Simulation summary

Calculations on AlTaCSi (R3m) with PET-OMat-S (machine-learned potential) (remark: without LO-TO splitting) yield an ω_max(Γ) of 639 cm^-1. With PBEsol, we obtain for barium mercury gallium oxide (Ba2HgGa2O6) (R-3m) a density of 6.349 g cm⁻³, a nearest-neighbor distance averaged over all atoms of 1.996 Å, a unit-cell parameter a of 5.951 Å, a cell length c of 18.18 Å and an avg. NN distance at the Ga site (3 neighbors) of 1.779 Å. With r2SCAN, we obtain for K2SnCl6 (P21/c) an E_f of -1.71 eV/atom. Experimentally, K2SnCl6 (Fm-3m) has a formation enthalpy of -1482 kJ/mol (powder, 298 K, experimental value quoted from the HSC Chemistry 8 database). With r2SCAN, we obtain for zirconium platinum silicide (ZrPtSi4) (Amm2) (under 3 GPa) an average DOS within approximately ±0.2 eV of the Fermi level of 0.423 states/eV per atom. Calculations on α-iron (under 4 GPa) with PBE yield a magnetic moment of 2.21 μB/atom. As measured, Fe (Im-3m) at ambient pressure has a saturation moment per atom of 2.18 μB (derived from measured magnetisation and density). With PBE+U, we obtain for cesium aluminum manganese oxide (CsAlMnO4) (Imm2) a magnetic moment of 0.43 μB/atom. With PBE, we obtain for Ni2Pd2GeSi3 (Pm) (ε_biax = -3.6% in the (010) plane) a largest Si–ligand distance in the first coordination shell of 2.797 Å and a lattice strain perpendicular to the (010) planes of 5.512 %. With PBEsol, we obtain for tantalum niobium carbide (TaNbC2) (P4/mmm) an atomic volume of 11.0 Å³/atom.